Computed values

MS2 predicts that pyrochlore yttrium dititanate (Fd-3m) has an isotropic shear modulus of 109 GPa, an isotropic Young's modulus of 277 GPa, an isotropic Poisson's ratio of 0.270, an elastic constant C11 of 356 GPa, an elastic constant C12 of 123 GPa and an elastic constant C13 of 123 GPa. Experiment gives it a C11 of 329.5 GPa (single crystal, resonant ultrasound spectroscopy).
r2SCAN+D4 gives orthorhombic lanthanum scandate a lattice constant a of 5.779 Å, a lattice constant b of 8.076 Å and a lattice constant c of 5.667 Å. In the lab, LaScO3 (Pnma) shows a = 5.794, b = 8.095, c = 5.678 Å (295 K, on the paper's own axes).